KLi2ThP2 (P-3m1, trigonal) | r²SCAN+rVV10 | maximum zone-center phonon frequency without the nonanalytic correction: 375 cm-1 | lowest optic-mode frequency ω_opt,min: 28 cm-1 | in-phase vibration frequency of K and its periodic replicas: 54 cm-1
HgBr2 (R-3m) | r²SCAN+D4 | maximum zone-center phonon frequency without the nonanalytic correction: 257 cm-1 | Raman shift of the most intense peak: 195 cm-1 | Raman scattering efficiency of the strongest peak above 50 cm⁻¹: 1968.6 10⁻⁹ per cm and steradian | total Raman efficiency S_tot for shifts above 50 cm⁻¹ without LO lines: 2796.9 10⁻⁹ per cm and steradian | contribution of the strongest Raman mode to the total peak area above 50 cm⁻¹ (without longitudinal optical modes): 70 %
NaCaAs (P4/nmm, tetragonal) | r²SCAN+rVV10 | maximum zone-center phonon frequency without the nonanalytic correction: 241 cm-1 | Raman shift of the most intense peak: 95 cm-1 | Raman scattering efficiency of the strongest peak above 50 cm⁻¹: 578.5 10⁻⁹ per cm and steradian | total Raman efficiency S_tot for shifts above 50 cm⁻¹ without LO lines: 1459.6 10⁻⁹ per cm and steradian | contribution of the strongest Raman mode to the total peak area above 50 cm⁻¹ (without longitudinal optical modes): 40 %
Ca2AlNbO6 (R-3, rhombohedral) | r2SCAN | maximum zone-center phonon frequency without the nonanalytic correction: 850 cm-1 | position of the strongest Raman peak between 700 and 1400 cm⁻¹: 850 cm-1 | absolute Raman efficiency of the dominant line in the 700–1400 cm⁻¹ window: 263.6 10⁻⁹ per cm and steradian | total Raman dS/dΩ (non-LO modes, 700–1400 cm⁻¹): 263.6 10⁻⁹ per cm and steradian | Raman area ratio A_peak/A_total (strongest peak within 700–1400 cm⁻¹ over full spectrum): 42 %
HfTiH3 (Cmme, orthorhombic) | r2SCAN | maximum zone-center phonon frequency without the nonanalytic correction: 1416 cm-1 | lowest optic-mode frequency ω_opt,min: 118 cm-1 | in-phase vibration frequency of H and its periodic replicas: 1264 cm-1
BaVO3F (Pnma, orthorhombic) | r2SCAN | maximum zone-center phonon frequency without the nonanalytic correction: 1005 cm-1 | absolute Raman efficiency of the dominant line in the 120–400 cm⁻¹ window: 124.1 10⁻⁹ per cm and steradian | total Raman dS/dΩ (non-LO modes, 120–400 cm⁻¹): 524.5 10⁻⁹ per cm and steradian | Raman area ratio A_peak/A_total (strongest peak within 120–400 cm⁻¹ over full spectrum): 3 %
pyrite-type copper disulphide | r2SCAN | maximum zone-center phonon frequency without the nonanalytic correction: 526 cm-1 | lowest optic-mode frequency ω_opt,min: 103 cm-1 | RMS phonon frequency: 247 cm-1; vs experiment: highest zone-centre phonon = 512 cm⁻¹ (powder, Raman scattering in a diamond anvil cell)
CuInSiO4 (I-4, tetragonal) | r2SCAN | maximum zone-center phonon frequency without the nonanalytic correction: 905 cm-1
calcium zirconium trioxide (CaZrO3) (R3c, rhombohedral) | r2SCAN | maximum zone-center phonon frequency without the nonanalytic correction: 769 cm-1 | position of the strongest Raman peak between 120 and 400 cm⁻¹: 217 cm-1 | absolute Raman efficiency of the dominant line in the 120–400 cm⁻¹ window: 68.6 10⁻⁹ per cm and steradian | total Raman dS/dΩ (non-LO modes, 120–400 cm⁻¹): 246.3 10⁻⁹ per cm and steradian | Raman area ratio A_peak/A_total (strongest peak within 120–400 cm⁻¹ over full spectrum): 16 %
Ca3Cu2Al7 (R-3m, rhombohedral) | r2SCAN | maximum zone-center phonon frequency without the nonanalytic correction: 382 cm-1 | lowest optic-mode frequency ω_opt,min: 86 cm-1 | in-phase vibration frequency of Ca and its periodic replicas: 180 cm-1
bütschliite K2Ca(CO3)2 | r2SCAN | maximum zone-center phonon frequency without the nonanalytic correction: 1432 cm-1 | position of the strongest Raman peak between 120 and 400 cm⁻¹: 227 cm-1 | absolute Raman efficiency of the dominant line in the 120–400 cm⁻¹ window: 34.0 10⁻⁹ per cm and steradian | total Raman dS/dΩ (non-LO modes, 120–400 cm⁻¹): 57.9 10⁻⁹ per cm and steradian | Raman area ratio A_peak/A_total (strongest peak within 120–400 cm⁻¹ over full spectrum): 15 %; vs experiment: highest zone-centre phonon = 1401 cm⁻¹ (Raman spectroscopy)
K2PtCl6-type rubidium hexachlorozirconate | r²SCAN+rVV10 | maximum zone-center phonon frequency without the nonanalytic correction: 334 cm-1 | position of the strongest Raman peak between 120 and 400 cm⁻¹: 165 cm-1 | absolute Raman efficiency of the dominant line in the 120–400 cm⁻¹ window: 299.7 10⁻⁹ per cm and steradian | total Raman dS/dΩ (non-LO modes, 120–400 cm⁻¹): 486.0 10⁻⁹ per cm and steradian | Raman peak area ratio A(strongest, 120–400 cm⁻¹)/A(total above 50 cm⁻¹) for non-LO modes: 59 %
titanium dinitride (TiN2) (I4/mcm, tetragonal) | r2SCAN | maximum zone-center phonon frequency without the nonanalytic correction: 1006 cm-1 | lowest optic-mode frequency ω_opt,min: 335 cm-1 | RMS phonon frequency: 566 cm-1
sodium metaantimonate (NaSbO3) (P2/m, monoclinic) | r2SCAN | maximum zone-center phonon frequency without the nonanalytic correction: 830 cm-1
cesium dititanate (Cs2Ti2O5) (C2/m, monoclinic) | r2SCAN | maximum zone-center phonon frequency without the nonanalytic correction: 884 cm-1 | position of the strongest Raman peak between 120 and 400 cm⁻¹: 269 cm-1 | absolute Raman efficiency of the dominant line in the 120–400 cm⁻¹ window: 194.3 10⁻⁹ per cm and steradian | total Raman dS/dΩ (non-LO modes, 120–400 cm⁻¹): 458.4 10⁻⁹ per cm and steradian | Raman area ratio A_peak/A_total (strongest peak within 120–400 cm⁻¹ over full spectrum): 20 %
Cs2SrPbF6 (I4/m, tetragonal) | r²SCAN+rVV10 | maximum zone-center phonon frequency without the nonanalytic correction: 432 cm-1 | Raman shift of the most intense peak: 65 cm-1 | Raman scattering efficiency of the strongest peak above 50 cm⁻¹: 9.1 10⁻⁹ per cm and steradian | total Raman efficiency S_tot for shifts above 50 cm⁻¹ without LO lines: 27.8 10⁻⁹ per cm and steradian | contribution of the strongest Raman mode to the total peak area above 50 cm⁻¹ (without longitudinal optical modes): 33 %
potassium tin trichloride (KSnCl3) (P21/m, monoclinic) | r²SCAN+rVV10 | maximum zone-center phonon frequency without the nonanalytic correction: 295 cm-1 | position of the strongest Raman peak between 120 and 400 cm⁻¹: 183 cm-1 | absolute Raman efficiency of the dominant line in the 120–400 cm⁻¹ window: 1963.3 10⁻⁹ per cm and steradian | total Raman dS/dΩ (non-LO modes, 120–400 cm⁻¹): 2390.8 10⁻⁹ per cm and steradian | Raman area ratio A_peak/A_total (strongest peak within 120–400 cm⁻¹ over full spectrum): 68 %
ilmenite-type zinc metatitanate (R-3, rhombohedral) | r2SCAN | maximum zone-center phonon frequency without the nonanalytic correction: 705 cm-1 | position of the strongest Raman peak between 120 and 400 cm⁻¹: 334 cm-1 | absolute Raman efficiency of the dominant line in the 120–400 cm⁻¹ window: 395.6 10⁻⁹ per cm and steradian | total Raman dS/dΩ (non-LO modes, 120–400 cm⁻¹): 1111.9 10⁻⁹ per cm and steradian | Raman area ratio A_peak/A_total (strongest peak within 120–400 cm⁻¹ over full spectrum): 17 %
NaTl3 (Pm-3m, cubic) | r2SCAN | maximum zone-center phonon frequency without the nonanalytic correction: 136 cm-1 | lowest optic-mode frequency ω_opt,min: 40 cm-1 | in-phase vibration frequency of Na and its periodic replicas: 130 cm-1
Ca2WO2N2 (Imma, orthorhombic) | r2SCAN | maximum zone-center phonon frequency without the nonanalytic correction: 965 cm-1 | position of the strongest Raman peak between 700 and 1400 cm⁻¹: 965 cm-1 | absolute Raman efficiency of the dominant line in the 700–1400 cm⁻¹ window: 279.2 10⁻⁹ per cm and steradian | total Raman dS/dΩ (non-LO modes, 700–1400 cm⁻¹): 350.1 10⁻⁹ per cm and steradian | Raman area ratio A_peak/A_total (strongest peak within 700–1400 cm⁻¹ over full spectrum): 25 %
LiNbWO6 (P3, trigonal) | r2SCAN | maximum zone-center phonon frequency without the nonanalytic correction: 939 cm-1 | position of the strongest Raman peak between 120 and 400 cm⁻¹: 231 cm-1 | absolute Raman efficiency of the dominant line in the 120–400 cm⁻¹ window: 2371.1 10⁻⁹ per cm and steradian | total Raman dS/dΩ (non-LO modes, 120–400 cm⁻¹): 7027.7 10⁻⁹ per cm and steradian | Raman area ratio A_peak/A_total (strongest peak within 120–400 cm⁻¹ over full spectrum): 24 %
Lu2YCu (P4/mmm, tetragonal) | r2SCAN | maximum zone-center phonon frequency without the nonanalytic correction: 130 cm-1 | lowest optic-mode frequency ω_opt,min: 67 cm-1 | in-phase vibration frequency of Y and its periodic replicas: 84 cm-1
Hg3Se2F2 (I213, cubic) | r2SCAN | maximum zone-center phonon frequency without the nonanalytic correction: 227 cm-1 | frequency ω of the phonon with the highest infrared intensity: 135 cm-1 | IR intensity ratio I_max/ΣI: 35 % | band strength A of the most intense infrared absorption: 470 km/mol per formula unit | ΣI_IR/V (all modes): 8.95 km/mol per Å³
Sr3TiNb2O10 (Cmcm, orthorhombic) | r2SCAN | maximum zone-center phonon frequency without the nonanalytic correction: 845 cm-1
stannous chlorofluoride (SnClF) (Pnma, orthorhombic) | r²SCAN+rVV10 | maximum zone-center phonon frequency without the nonanalytic correction: 359 cm-1 | position of the strongest Raman peak between 120 and 400 cm⁻¹: 224 cm-1 | absolute Raman efficiency of the dominant line in the 120–400 cm⁻¹ window: 629.6 10⁻⁹ per cm and steradian | total Raman dS/dΩ (non-LO modes, 120–400 cm⁻¹): 1053.4 10⁻⁹ per cm and steradian | Raman peak area ratio A(strongest, 120–400 cm⁻¹)/A(total above 50 cm⁻¹) for non-LO modes: 44 %
CsSr(N3)Cl2 (Pm, monoclinic) | r²SCAN+rVV10 | maximum zone-center phonon frequency without the nonanalytic correction: 2133 cm-1 | position of the strongest Raman peak between 120 and 400 cm⁻¹: 223 cm-1 | absolute Raman efficiency of the dominant line in the 120–400 cm⁻¹ window: 45.1 10⁻⁹ per cm and steradian | total Raman dS/dΩ (non-LO modes, 120–400 cm⁻¹): 90.9 10⁻⁹ per cm and steradian | Raman area ratio A_peak/A_total (strongest peak within 120–400 cm⁻¹ over full spectrum): 11 %
m-lanthanum orthoniobate | r2SCAN | maximum zone-center phonon frequency without the nonanalytic correction: 803 cm-1 | position of the strongest Raman peak between 120 and 400 cm⁻¹: 321 cm-1 | absolute Raman efficiency of the dominant line in the 120–400 cm⁻¹ window: 260.0 10⁻⁹ per cm and steradian | total Raman dS/dΩ (non-LO modes, 120–400 cm⁻¹): 705.2 10⁻⁹ per cm and steradian | Raman area ratio A_peak/A_total (strongest peak within 120–400 cm⁻¹ over full spectrum): 19 %; vs experiment: highest zone-centre phonon = 803.4 cm⁻¹ (monoclinic fergusonite, powder, 300 K, Raman spectroscopy)
GdIrH6 (F-43m, cubic) | r2SCAN | maximum zone-center phonon frequency without the nonanalytic correction: 2097 cm-1 | lowest optic-mode frequency ω_opt,min: 134 cm-1 | in-phase vibration frequency of H and its periodic replicas: 1298 cm-1
AlPS4 (I-4) | r²SCAN+rVV10 | maximum zone-center phonon frequency without the nonanalytic correction: 550 cm-1 | position of the strongest Raman peak between 120 and 400 cm⁻¹: 291 cm-1 | absolute Raman efficiency of the dominant line in the 120–400 cm⁻¹ window: 685.5 10⁻⁹ per cm and steradian | total Raman dS/dΩ (non-LO modes, 120–400 cm⁻¹): 1380.5 10⁻⁹ per cm and steradian | Raman area ratio A_peak/A_total (strongest peak within 120–400 cm⁻¹ over full spectrum): 31 %
HfOS (P213) | r²SCAN+rVV10 | maximum zone-center phonon frequency without the nonanalytic correction: 605 cm-1 | position of the strongest Raman peak between 120 and 400 cm⁻¹: 318 cm-1 | absolute Raman efficiency of the dominant line in the 120–400 cm⁻¹ window: 314.9 10⁻⁹ per cm and steradian | total Raman dS/dΩ (non-LO modes, 120–400 cm⁻¹): 759.5 10⁻⁹ per cm and steradian | Raman area ratio A_peak/A_total (strongest peak within 120–400 cm⁻¹ over full spectrum): 26 %
BaCaLaH7 (P3m1, trigonal) | r2SCAN | maximum zone-center phonon frequency without the nonanalytic correction: 1100 cm-1 | frequency ω of the phonon with the highest infrared intensity: 513 cm-1 | IR intensity ratio I_max/ΣI: 36 % | band strength A of the most intense infrared absorption: 9602 km/mol per formula unit | ΣI_IR/V (all modes): 184.35 km/mol per Å³
KInCl3F (P-6c2, hexagonal) | r2SCAN | maximum zone-center phonon frequency without the nonanalytic correction: 469 cm-1 | position of the strongest Raman peak between 120 and 400 cm⁻¹: 296 cm-1 | absolute Raman efficiency of the dominant line in the 120–400 cm⁻¹ window: 121.1 10⁻⁹ per cm and steradian | total Raman dS/dΩ (non-LO modes, 120–400 cm⁻¹): 172.8 10⁻⁹ per cm and steradian | Raman area ratio A_peak/A_total (strongest peak within 120–400 cm⁻¹ over full spectrum): 43 %